Computed values

Calculations on NaCrO2 in C2/m with PBEsol yield a cell length a of 5.044 Å, a b-axis lattice constant of 2.981 Å, a lattice parameter c of 5.603 Å, a D_calc of 4.435 g/cc, a mean NN distance of 2.085 Å and a lattice parameter β (conventional cell) of 108.1 °.
With PBE, we obtain for CoNi2RuSi8 in #10 (at 2.5 GPa) a cell length a of 6.717 Å, a b-axis lattice constant of 3.807 Å, a lattice parameter c of 6.728 Å, a D_calc of 5.167 g/cc, a mean NN distance of 2.326 Å and a shortest Co nearest-neighbour distance of 2.286 Å.
Calculations on CEuSeZn2 in #156 (-1% biaxial strain in the (0001) plane) with PBE yield a cell length a of 3.824 Å, a lattice parameter c of 7.114 Å, a D_calc of 6.887 g/cc, a mean NN distance of 2.328 Å, a shortest Zn nearest-neighbour distance of 2.065 Å and a longest Zn bond length in the first coordination shell of 2.246 Å.
Calculations on ordered WS1.75Te0.25 in #156 (+3% uniaxial strain along [11-20]) with PBE+D3(BJ) yield a cell length a of 3.203 Å, a lattice parameter c of 24.57 Å, a D_calc of 8.129 g/cc, a mean NN distance of 2.429 Å, a shortest W nearest-neighbour distance of 2.394 Å and a longest W bond length in the first coordination shell of 2.714 Å.
Calculations on Pd3P2S8 (palladium thiophosphate) in #164 (-3% uniaxial strain along [1-100]) with PBE+D3(BJ) yield a cell length a of 6.659 Å, a lattice parameter c of 7.309 Å, a D_calc of 3.696 g/cc, a mean NN distance of 2.111 Å, a shortest P nearest-neighbour distance of 1.915 Å and a longest P bond length in the first coordination shell of 2.125 Å. Experiment gives unstrained Pd3P2S8 (trigonal, P-3m1) a = 6.836, c = 7.239 Å (single crystal).
With PBE+D3(BJ), we obtain for NbPdS6Ta in #8 (+1.5% uniaxial strain along [010]) a cell length a of 11.51 Å, a b-axis lattice constant of 3.288 Å, a lattice parameter c of 9.796 Å, a D_calc of 5.646 g/cc, a mean NN distance of 2.401 Å and a shortest Ta nearest-neighbour distance of 2.481 Å.
Calculations on ordered Hf0.5Zr0.5O2 in #88 (+0.8% uniaxial strain along [001]) with PBE yield a cell length a of 5.104 Å, a lattice parameter c of 10.60 Å, a D_calc of 8.023 g/cc, a mean NN distance of 2.071 Å, a shortest O nearest-neighbour distance of 2.071 Å and a longest O bond length in the first coordination shell of 2.075 Å.
Calculations on AuCl (gold(I) chloride) in #141 with PBEsol yield a cell length a of 6.822 Å, a lattice parameter c of 8.486 Å and a D_calc of 7.819 g/cc. Experimentally, it has a = 6.734, c = 8.674 Å (single crystal) and a density of 7.8 g/cm³ (293 K, pycnometry).
With PBEsol, we obtain for LaTaO4 (lanthanum tantalate) in #115 (at 2.5 GPa) a cell length a of 3.591 Å, a lattice parameter c of 5.643 Å, a D_calc of 8.759 g/cc, a mean NN distance of 2.157 Å and a La-site bond length averaged over the 4 nearest neighbours of 2.282 Å.
Calculations on rutile ruthenium dioxide (-2.4% biaxial strain in the (001) plane) with PBEsol yield a cell length a of 4.361 Å, a lattice parameter c of 3.148 Å, a D_calc of 7.381 g/cc, a mean NN distance of 1.904 Å, a shortest O nearest-neighbour distance of 1.904 Å and a longest O bond length in the first coordination shell of 1.967 Å. Measurements on unstrained RuO2 (tetragonal, P42/mnm) find a = 4.51, c = 3.11 Å and a density of 6970 kg/m³, or 6.97 g/cm³ (298 K).
With PBE, we obtain for BaCaCu2O4 in Amm2 (at 4 GPa) a cell length a of 3.970 Å, a b-axis lattice constant of 3.625 Å, a lattice parameter c of 16.22 Å, a D_calc of 5.242 g/cc, a mean NN distance of 2.049 Å and a shortest Ca nearest-neighbour distance of 2.430 Å.
With PBE+D3(BJ), we obtain for SbSe4V in #187 (+0.5% uniaxial strain along [11-20]) a cell length a of 3.466 Å, a lattice parameter c of 12.83 Å, a D_calc of 6.057 g/cc, a mean NN distance of 2.653 Å, a shortest Sb nearest-neighbour distance of 2.776 Å and a longest Sb bond length in the first coordination shell of 2.778 Å.
Calculations on O5TaV in #31 (-0.8% biaxial strain in the (010) plane) with PBE yield a cell length a of 3.726 Å, a b-axis lattice constant of 4.015 Å, a lattice parameter c of 12.38 Å, a D_calc of 5.593 g/cc, a mean NN distance of 1.780 Å and a shortest O nearest-neighbour distance of 1.595 Å.
With PBE, we obtain for BaCoNiO5Sr in #47 (-4.5% biaxial strain in the (100) plane) a cell length a of 3.954 Å, a b-axis lattice constant of 5.328 Å, a lattice parameter c of 5.343 Å, a D_calc of 6.234 g/cc, a mean NN distance of 2.049 Å and a shortest Sr nearest-neighbour distance of 2.664 Å.
Calculations on Al6Se7 in #11 (+1% biaxial strain in the (100) plane) with PBE yield a cell length a of 8.835 Å, a b-axis lattice constant of 3.862 Å, a lattice parameter c of 17.04 Å, a D_calc of 4.150 g/cc, a mean NN distance of 2.551 Å and a shortest Se nearest-neighbour distance of 2.480 Å.
Calculations on ordered In1.5Al0.5O3 in #146 (-2.4% uniaxial strain along [0001]) with PBE yield a cell length a of 5.414 Å, a lattice parameter c of 13.91 Å, a D_calc of 6.596 g/cc, a mean NN distance of 2.012 Å, a shortest Al nearest-neighbour distance of 1.934 Å and a longest Al bond length in the first coordination shell of 1.997 Å.
Calculations on Ru3Ir in P-3m1 (+1% biaxial strain in the (11-20) plane) with r²SCAN yield a cell length a of 2.731 Å, a lattice parameter c of 17.40 Å, a D_calc of 14.76 g/cc, a mean NN distance of 2.658 Å, a shortest Ir nearest-neighbour distance of 2.690 Å and a longest Ir bond length in the first coordination shell of 2.789 Å.
With PBEsol, we obtain for ordered Al0.5Ga1.5NSb in #8 (at 4.5 GPa) a cell length a of 11.87 Å, a b-axis lattice constant of 3.047 Å, a lattice parameter c of 8.517 Å, a D_calc of 6.394 g/cc, a mean NN distance of 2.127 Å and a shortest Al nearest-neighbour distance of 1.917 Å.
With PBEsol, we obtain for CoMn2Ni in #12 (at 7.5 GPa) a cell length a of 8.084 Å, a b-axis lattice constant of 2.402 Å, a lattice parameter c of 4.150 Å, a D_calc of 9.517 g/cc, a mean NN distance of 2.384 Å and a Ni-site bond length averaged over the 12 nearest neighbours of 2.418 Å.
Calculations on MgGeN2 in P-6m2 with PBE yield a cell length a of 3.539 Å, a lattice parameter c of 4.181 Å, a D_calc of 4.575 g/cc and a mean NN distance of 2.043 Å. Experiment gives MgGeN2 (Pna21) a density of 4.41 g/cm³ (X-ray density, X-ray powder diffraction).
Calculations on CuN2TiTl in #115 with PBEsol yield a cell length a of 3.589 Å, a lattice parameter c of 6.238 Å, a D_calc of 7.104 g/cc and a mean NN distance of 2.170 Å.
Calculations on C3HfNbTa in #156 with PBE yield a cell length a of 3.207 Å, a lattice parameter c of 7.846 Å, a D_calc of 11.61 g/cc and a mean NN distance of 2.254 Å.
With LDA, we obtain for CaCeCuO4 in #39 (-1% biaxial strain in the (001) plane) a cell length a of 5.409 Å, a b-axis lattice constant of 5.039 Å, a lattice parameter c of 12.12 Å, a D_calc of 6.188 g/cc, a mean NN distance of 2.029 Å and a shortest Ca nearest-neighbour distance of 2.210 Å.
With PBE, we obtain for Co3NiSi8 in #65 (+1% uniaxial strain along [100]) a cell length a of 7.678 Å, a b-axis lattice constant of 10.68 Å, a lattice parameter c of 3.788 Å, a D_calc of 4.921 g/cc, a mean NN distance of 2.318 Å and a shortest Co nearest-neighbour distance of 2.315 Å.